Simulation summary

1. orthorhombic AlScN₂ (space group Pna2₁), (100) plane strained biaxially by -1.5%: PBEsol low-frequency dielectric constant 14
2. rhombohedral VBiO₃ (space group R3m): PBEsol density of states N(E) averaged over approximately EF ± 0.2 eV 0.610 states/eV per atom, near-EF spin polarization 96.79 %, maximum atom-resolved spin moment 1.760 Bohr magnetons
3. Ag5CuSn6 (space group P-3m1), -0.5% biaxial strain in the (0001) plane: LDA unit-cell edge length a 4.222 Å, c lattice constant 16.16 Å, mass density 8.754 g/cm^3, mean nearest-neighbour distance 2.711 Å, smallest first-neighbour distance of tin 2.691 Å, d_max from Sn to its first coordination shell 2.828 Å
4. monoclinic Ta₂O₅ (space group Cm), +1.5% axial strain in the [001] direction: PBE d_max from Ta to its first coordination shell 2.293 Å, average strain perpendicular to the loading direction -0.346 %
5. monoclinic InSc₂N₃ (space group C2/m), (001) plane strained biaxially by +1.6%: PBE atomic volume 12 Å³ per atom
6. SnGeSeTe, sheet, +3% uniaxial strain along a shortest lattice vector, other dimensions held: rev-vdW-DF2 mean nearest-neighbour distance 2.730 Å, thickness between the outermost atoms 8.650 Å, smallest first-neighbour distance of germanium 2.539 Å, d_max from Ge to its first coordination shell 2.854 Å
7. triclinic TlV₈O₁₃ (space group P1): PBE+U maximum atom-resolved spin moment 1.880 Bohr magnetons
8. trigonal Zn₂SrP₂ (space group P3̄m1): PBE average electron effective mass 0.33 m_e
9. hexagonal AlP (space group P6₃/mmc): rev-vdW-DF2 (remark: without LO-TO splitting) highest phonon wavenumber at q = 0 (without LO–TO splitting) 532 cm^-1
10. trigonal In₂Li (space group P3̄m1): r2SCAN (remark: doubtful) density of states N(E) averaged over approximately EF ± 0.2 eV 0.273 states/eV per atom
11. tetragonal Co₆WTa (space group P4/mmm): r2SCAN (remark: doubtful: it includes the strain energy of another functional's geometry) formation enthalpy 0.0 eV atom⁻¹
12. rock-salt ZnS: PBE+D3(BJ) (remark: doubtful: it includes the strain energy of another functional's geometry) relative total energy (P63mc phase taken as zero) 242.6 meV per atom
13. cubic Ag (space group Fm3̄m): PBEsol average band velocity magnitude at EF 14.14 10⁵ m/s, G_VRH 35.65 GPa, modulus of elasticity (Hill average) 97.26 GPa, stiffness matrix element C11 144.6 GPa, stiffness matrix element C12 106.7 GPa, stiffness matrix element C44 54.33 GPa [lab value: shear modulus 30.3 GPa (293 K, isotropic aggregate), Young's modulus 83 GPa (bulk reference value), C11 122 GPa (cubic, single crystal, 298 K, adiabatic), C12 89.4 GPa (single crystal), C44 46 GPa (fcc, single crystal)]
14. B2 AuMg (space group Pm-3m), +3.6% uniaxial strain along [001]: EAM (force field) (remark: without LO-TO splitting) highest phonon wavenumber at q = 0 (without LO–TO splitting) 268 cm^-1
15. trigonal Zn₃CdS₂Se₂ (space group P3m1): PBE (remark: doubtful) low-frequency dielectric constant 11
16. monoclinic BiSbSe₃ (space group Cc), (100) plane strained biaxially by +2%: HSE06@PBE calculated min. direct gap 1.563 eV
17. GeSiO4 (space group I41md): MACE-MPA-0+D3(BJ) (machine-learned potential) atomic volume 9 Å³ per atom
18. monoclinic Zr₃CN₂ (space group C2/m), C2/m-ordered, unlike-pair fraction 50%: SevenNet-l3i5 (machine-learned potential) atomic volume 13 Å³ per atom
19. ZrNbN2 (space group P-6m2): PBE mass density 7.805 g/cm^3, mean nearest-neighbour distance 2.231 Å, unit-cell edge length a 3.063 Å, c lattice constant 5.556 Å
20. monoclinic PbCd₃S₂Se₂ (space group Pm), at the lattice parameters of Cd₃HgS₂Se₂: HSE06@PBE calculated energy gap 1.3 eV
21. Ti5Al2C3 (space group R-3m), +3% biaxial strain in the (0001) plane, other dimensions held: LDA density of states N(E) averaged over approximately EF ± 0.2 eV 0.315 states/eV per atom, average in-plane normal stress (+ tensile, − compressive) 11.71 GPa
22. elpasolite YLiCs₂Cl₆ (space group Fm3̄m), under an applied pressure of 1.5 GPa: LDA lowest zone-centre optic mode frequency (negative when imaginary) 51.98 cm^-1, average ε∞ 3.351
23. TaMoCo6 (space group P-6m2): PET-OMat-S (machine-learned potential) formation enthalpy -0.2 eV atom⁻¹
24. anatase HfO₂: r2SCAN calculated min. direct gap 5.228 eV [lab value: HfO2 (monoclinic, P21/c): smallest direct gap 5.61 eV (powder, 300 K, diffuse reflectance)]
25. trigonal TiZrSe₄ (space group P3̄m1), at the lattice parameters of ZrSnSe₄: PBE+D3(BJ) mean nearest-neighbour distance 2.658 Å, average nearest-neighbor distance at the 6-coordinate Ti site 2.616 Å
26. hexagonal HfBe₅ (space group P6/mmm), +4.5% shear deformation between [11̄00] and [0001]: PBEsol density of states N(E) averaged over approximately EF ± 0.2 eV 0.227 states/eV per atom, energy difference ΔE with respect to the unstrained lattice 11.02 meV per atom, stress in shear 8.120 GPa
27. monoclinic WSnO₅ (space group Pm), (001) plane strained biaxially by +1.6%: r2SCAN (remark: doubtful) average electron effective mass 0.68 m_e
28. hexagonal TaP (space group P6̄m2): PET-OMat-S (machine-learned potential) stiffness matrix element C44 192.6 GPa
29. wurtzite MgTe (space group P6₃mc), starting from the wurtzite structure: HSE06@PBE calculated min. direct gap 3.280 eV [lab value: band gap 3.49 eV (β, wurtzite, direct)]
30. Mg10TlCd (space group C2): PET-MAD-S 1.6 (machine-learned potential) formation enthalpy 0.0 eV atom⁻¹
31. rhombohedral Al₃VO₆ (space group R3): MACE-MPA-0 (machine-learned potential) atomic volume 9 Å³ per atom
32. In4Ga3AlN8 (space group P-4), +1% biaxial strain in the (001) plane: PBEsol hole conductivity effective mass (directional harmonic mean) 0.205 m_e, energy difference ΔE with respect to the unstrained lattice 1.408 meV per atom, average in-plane normal stress (+ tensile, − compressive) 1.779 GPa